DFT results

SrCu$_{4}$P$_{3}$ (space group #123) by optB86b-vdW (remark: doubtful: it includes the strain energy of another functional's geometry) => formation energy from the elements -0.41 eV per atom
La$_{4}$RhAg$_{2}$In (space group #166) by r²SCAN => formation energy from the elements -0.52 eV per atom
FeGa3 (space group P42/mnm) by r2SCAN-L (remark: doubtful: it includes the strain energy of another functional's geometry) => formation energy from the elements -0.17 eV per atom; vs experimental value: formation enthalpy = -99.2 kJ/mol, or -0.257 eV/atom (powder, 298 K, direct synthesis calorimetry)
Nb4CrFeB4 (space group P4/m) by HSE (remark: doubtful: it includes the strain energy of another functional's geometry) => formation energy from the elements -0.64 eV per atom
Au$_{3}$Ag (space group #25) by LDA (remark: doubtful: it includes the strain energy of another functional's geometry) => formation energy from the elements 0.00 eV per atom
CaZn (space group #63) by SevenNet-l3i5 (machine-learned potential) => formation energy from the elements -0.25 eV per atom
ordered TaPtAl$_{0.5}$In$_{0.5}$ (space group #115) by GGA-PBEsol => formation energy from the elements -0.52 eV per atom
Pb$_{5}$CdSn$_{2}$Se$_{8}$ (space group #8) by LDA (remark: doubtful: it includes the strain energy of another functional's geometry) => formation energy from the elements -0.53 eV per atom
NbWO$_{4}$ (space group #65) by r²SCAN => formation energy from the elements -2.38 eV per atom
Ni5AgSe (space group P4/mmm) by SevenNet-0 (machine-learned potential) => formation energy from the elements 0.07 eV per atom
Ti$_{4}$C$_{5}$ (space group #87) by optB88-vdW (remark: doubtful: it includes the strain energy of another functional's geometry) => formation energy from the elements -0.23 eV per atom
LaCo$_{6}$As$_{2}$ (space group #123) by PET-OMat-S (machine-learned potential) => formation energy from the elements -0.30 eV per atom
zinc-blende TiC (space group #216) by GGA-PBEsol => formation energy from the elements -0.14 eV per atom; vs experimental value: TiC (Fm-3m): formation enthalpy = -184.6 kJ/mol (298 K)
VPd$_{6}$In (space group #123) by HSE => formation energy from the elements -0.54 eV per atom
AgIn$_{2}$AsS$_{2}$ (space group #119) by PET-MAD-S 1.6+D3(BJ) (machine-learned potential) => formation energy from the elements -0.51 eV per atom
Ca4Te3S (space group Pm-3m) by GGA-PBEsol => formation energy from the elements -1.72 eV per atom
Ni$_{2}$AgAl$_{5}$ (space group #3) by SevenNet-l3i5 (machine-learned potential) => formation energy from the elements -0.25 eV per atom
CdPbCu4O6 (cadmium lead copper oxide) (space group Pmm2) by GGA-PBEsol => formation energy from the elements -0.71 eV per atom
Ti$_{4}$Mn (space group #87) by r²SCAN => formation energy from the elements -0.06 eV per atom
MgCdSe2 (space group P-6m2) by LDA => formation energy from the elements -0.82 eV per atom
Ta2W3Nb2 (space group R-3m) by HSE => formation energy from the elements -0.04 eV per atom
LaRhZn (space group #189) by SevenNet-0 (machine-learned potential) => formation energy from the elements -0.68 eV per atom
Pb$_{3}$SnSe$_{2}$Te$_{2}$ (space group #99) by GGA-PBEsol => formation energy from the elements -0.40 eV per atom
C$_{12}$H$_{10}$I$_{2}$CdN$_{2}$O$_{4}$ (space group #2) by GGA-PBEsol (remark: doubtful: it includes the strain energy of another functional's geometry) => formation energy from the elements -0.38 eV per atom